How well do first-principles methods describe H-type La2Si2O7 (P-1)?

Volume. Calculations give 13.23 Å³/atom with r2SCAN, 13.14 Å³/atom with SCAN, 13.32 Å³/atom with HSE06, 13.63 Å³/atom with MACE-MPA-0 (machine-learned potential), 13.06 Å³/atom with r2SCAN0, 13.15 Å³/atom with PET-MAD-S 1.6 (machine-learned potential) and 12.99 Å³/atom with PBEsol. Experiment gives 13.17 Å³/atom (diffraction).